According to rSCAN, Ba2Hf2O9SrTi in Cmmm (remark: doubtful: the result may have an error that comes from the set-up or the analysis) has a mean electron effective mass of 1.11 m_e.

At the PBE level, MoRb4S3Se in R3m (remark: doubtful) shows a mean electron effective mass of 1.00 m_e.

According to LDA, Li2NbO6Ta in R3 (remark: doubtful) has a mean electron effective mass of 2.82 m_e.

At the non-SCC DFTB+LJ (tight binding) level, a sheet of 3R-MoS2 (2 layers) shows a mean electron effective mass of 0.60 m_e.

At the LDA level, CdGa2S4 in Ama2 shows a mean electron effective mass of 0.21 m_e. In experiments on CdGa2S4 (I-4), the electron mass is 0.21 m_e (single crystal, along c, 10 K, analysis of measured exciton spectra).

At the r²SCAN level, GeN4SnZn2 in Pc shows a mean electron effective mass of 0.14 m_e.

At the revTPSS level, Janus SSeSn shows a mean electron effective mass of 0.31 m_e.

At the r²SCAN+D3(BJ) level, Li9N2P in R-3m shows a mean electron effective mass of 0.38 m_e.

According to PBE, GeHfO8SnZr in Pm has a mean electron effective mass of 0.36 m_e.

At the GLLB-SC level, MgTe in F-43m shows a mean electron effective mass of 0.21 m_e.

At the RPBE+D3(BJ) level, a sheet of tetradymite-type Sb2SeTe2 in R-3m (3 layers) shows a mean electron effective mass of 0.09 m_e.

At the rev-vdW-DF2 level, GeSb2SeTe3 in R3m (remark: doubtful: the gap is so narrow that the bands may be inverted) shows a mean electron effective mass of 0.14 m_e.

At the PBE level, SnWO5 in Pmc21 shows a mean electron effective mass of 0.38 m_e.

According to r²SCAN, In2GaAlSe4S2 in P1 has a mean electron effective mass of 0.07 m_e.

At the r²SCAN+rVV10 level, a sheet of H2NiO2 in P-3m1 (3 layers) shows a mean electron effective mass of 0.74 m_e.

According to PBE+D3(BJ), a sheet of BiSbTe3 in R3m (2 layers) has a mean electron effective mass of 0.09 m_e.

At the PBE level, KNaNb2O6 in R3 (remark: doubtful) shows a mean electron effective mass of 3.36 m_e.

According to PBE+D3(BJ), AlB3GaInN3P3 in P3 has a mean electron effective mass of 0.26 m_e.

At the RPBE level, GeMg4O12SiTi2 in R3 shows a mean electron effective mass of 1.60 m_e.

At the PBE level, ordered Mg0.25Cd0.75S in Pm-3m (remark: doubtful: the gap is so narrow that the bands may be inverted) shows a mean electron effective mass of 0.21 m_e.

According to vdW-DF-cx, ordered InSe0.5S0.5 in Cm has a mean electron effective mass of 0.10 m_e.

At the GFN1-xTB (tight binding) level, Ag5BrCl3I in Imm2 shows a mean electron effective mass of 0.60 m_e.

At the PBE level, B6Ba3O16Sn2 in P-1 shows a mean electron effective mass of 0.74 m_e.

According to PBE+D2, Al8C4OS3 in R3m has a mean electron effective mass of 0.34 m_e.

At the rev-vdW-DF2 level, a sheet of In4SSeTe2 in Cm (1 layer) shows a mean electron effective mass of 0.19 m_e.

According to vdW-DF, ordered Zn0.75Cd0.25O in P-43m has a mean electron effective mass of 0.11 m_e.

At the PBEsol level, Al3N3PY in Cm shows a mean electron effective mass of 0.34 m_e.

According to r²SCAN+D3(BJ), a sheet of BiSbSeTe2 in P2/m (2 layers) has a mean electron effective mass of 0.10 m_e.

At the LDA level, a sheet of Br2Pb in Pnma (3 layers) shows a mean electron effective mass of 0.30 m_e.

At the PBE level, Cl6Cs4Pb in R-3c shows a mean electron effective mass of 1.21 m_e.

According to r²SCAN, B6N5P in P31m has a mean electron effective mass of 0.40 m_e.

At the PBEsol+D3(BJ) level, a sheet of SSe10Sn6Te (remark: doubtful) shows a mean electron effective mass of 0.31 m_e.